Calculations on Ga2CrMoO6 [C2/c, #15] with r2SCAN+U yield a computed VBM–CBM gap of 2.53 eV.
Calculations on Ag5F7 [P-1, #2] with r²SCAN yield a computed VBM–CBM gap of 0.28 eV.
Calculations on IrTe2 [C2/m, #12] with r²SCAN yield a computed VBM–CBM gap of 0.00 eV. Experiment gives it a band gap of 0 eV (a metal, no gap).
Calculations on alpha-Cs3Sb2Cl9 [P-3m1, #164] with r2SCAN+rVV10 yield a computed VBM–CBM gap of 2.44 eV. In the lab, Cs3Sb2Cl9 (P-3m1) shows an optical gap of 3.09 eV (powder).
With r²SCAN, we obtain for V2SiO7 [Pa-3, #205] a computed VBM–CBM gap of 2.80 eV.
With r²SCAN, we obtain for Ruddlesden-Popper SrSm2Al2O7 (remark: 4f levels left out) a computed VBM–CBM gap of 4.08 eV.
With r²SCAN, we obtain for MgS [R3m, #160] a computed VBM–CBM gap of 4.15 eV.
With r2SCAN+U, we obtain for Sc2V2O7 [Fd-3m, #227] a computed VBM–CBM gap of 0.62 eV.